* ordered In₀.₅Ga₀.₅N (space group Pna2₁): HSE06 calculated band gap Eg 1.72 eV [lab value: In0.5Ga0.5N (alloy, wurtzite, P63mc): band gap = 1.75 eV (film, 295 K, optical absorption)]
* Sr2TaP2 (space group P-1): r2SCAN calculated band gap Eg 0.00 eV
* F₈MoV (space group C2/m): HSE06+D3 calculated band gap Eg 1.51 eV
* As₃LaTeTh₂ (space group P2₁2₁2₁): r2SCAN+rVV10 calculated band gap Eg 0.45 eV
* F₂O₃Si₂ (space group R-3m): r2SCAN calculated band gap Eg 6.55 eV
* Al₁₆Fe₄HfNb₃ (space group P4/mmm): r2SCAN calculated band gap Eg 0.00 eV
* alpha-trimagnesium diarsenide: r2SCANh calculated band gap Eg 2.28 eV [lab value: band gap = 2.6 eV (cubic)]
* Ba₂S₆SrTi₂ (space group I4/mmm): HSE06 calculated band gap Eg 0.78 eV